Task: estimate the hybrid DFT (HSE06) result for Ge at the Te position in hexagonal CdTe (12.5% Ge).
Answer: calculated largest eigenvalue gap in the neighborhood of the Fermi level 0.920 eV and calculated occupied-unoccupied gap 0.000 eV
Experiment gives CdTe (P63mc) a band gap of 1.47 eV (film, UV-Vis absorption).